Calculated properties

MnFe2Co4Ni5 in Pmmm, ε_[001] = +2.4%, uniaxial by r²SCAN+rVV10 → total magnetic moment per atom 1.6 Bohr magnetons per atom
ZrMnP in Pnma by DFT (PBE) → total magnetic moment per atom 0.6 Bohr magnetons per atom [observed: saturation moment per atom = 0.6333 μB (orthorhombic TiNiSi-type, single crystal, 50 K, magnetometry)]
Mn2PtNi5 in Pmmm by DFT (r2SCAN) → total magnetic moment per atom 1.4 Bohr magnetons per atom
Na2MnO3 in C2/m by DFT (LDA) (remark: not the ground state) → total magnetic moment per atom 0.5 Bohr magnetons per atom
Mn2Fe3PdNi4 in P4mm by DFT (r2SCAN) → total magnetic moment per atom 2.0 Bohr magnetons per atom
VNiGeSi in Pmn2_1 by DFT (PBEsol) → total magnetic moment per atom 0.2 Bohr magnetons per atom
Nb3VO8 in Cmmm, ε_[010] = -2%, uniaxial by hybrid DFT (HSE06) (remark: not the ground state) → total magnetic moment per atom 0.3 Bohr magnetons per atom
Ti3VO8 in P-4m2, +3% strain along the [001] axis, no transverse cell relaxation by DFT (PBE) → total magnetic moment per atom 0.1 Bohr magnetons per atom
AlCoPtNi in Pmmm by DFT (PBE) → total magnetic moment per atom 0.5 Bohr magnetons per atom
ZrCrN2 in P4/mmm, (001) plane strained biaxially by +0.75% by DFT (PBEsol) → total magnetic moment per atom 0.7 Bohr magnetons per atom
RhCo3 in Pm-3m by DFT (PBE) → total magnetic moment per atom 1.5 Bohr magnetons per atom
Zr5CrN6 in Pmmm by DFT (PBEsol) → total magnetic moment per atom 0.2 Bohr magnetons per atom
La2NiSnO6 in Fm-3m, at 10 GPa by DFT (PBE) → total magnetic moment per atom 0.2 Bohr magnetons per atom
NaCrO2 in C2/m, -3% biaxial strain in the (001) plane by DFT (LDA) → total magnetic moment per atom 0.0 Bohr magnetons per atom
CoCdCr4O8 in F-43m by DFT (PBEsol) (remark: not the ground state) → total magnetic moment per atom 1.1 Bohr magnetons per atom
NiSO4 (nickelous sulfate) in Cmcm by DFT (PBEsol) → total magnetic moment per atom 0.3 Bohr magnetons per atom